Calculated properties

DD-r²SCANH predicts that Al$_5$As$_3$Se$_3$ in Pmm2 (at 0.5 GPa) has a calculated smallest direct gap of 2.345 eV. HSE06 gives GaLuB$_2$O$_6$ in R-3 (+3% biaxial strain in the (0001) plane, other dimensions held) a calculated smallest direct gap of 6.380 eV. r2SCAN gives PbPtO4 in P2/m a calculated smallest direct gap of 0.779 eV. r²SCANh predicts that GaS in R-3m (at 2 GPa) has a calculated smallest direct gap of 2.726 eV. Experiment gives GaS (3-layer polytype, R-3m) a band gap of 2.55 eV (film, room-temperature photoluminescence). SCAN+rVV10 predicts that CdPb$_5$SeTe$_5$ in P3m1 (-2.4% biaxial strain in the (0001) plane, other dimensions held) has a calculated smallest direct gap of 0.776 eV. HSE06 gives ZrSrSe$_3$ in Pnma (-1% uniaxial strain along [001]) a calculated smallest direct gap of 0.926 eV. BLYP predicts that ordered Mg$_{0.4}$Zn$_{0.6}$O in Imm2 (-3% biaxial strain in the (001) plane) has a calculated smallest direct gap of 1.875 eV. Measurements on Mg0.4Zn0.6O (alloy, wurtzite, P63mc) find an optical gap of 4.35 eV (film, 298 K, direct-gap plot, excitonic edge, barrier layer, optical transmittance). HSE06 predicts that Zn$_3$HgSe$_2$Te$_2$ in Pmm2 has a calculated smallest direct gap of 1.258 eV. PBEsol+D3(BJ) gives C2ClNO in P-1 (at 1.5 GPa) a calculated smallest direct gap of 2.613 eV. HSE06 predicts that Cd$_5$ZnBe$_2$S$_8$ in C2 (on the lattice of Be2Mg5ZnS8) has a calculated smallest direct gap of 3.105 eV. LDA gives Al4TeSe5 in C2 a calculated smallest direct gap of 0.944 eV. r²SCANh predicts that Ag2HfWO6 in Fm-3m has a calculated smallest direct gap of 2.906 eV.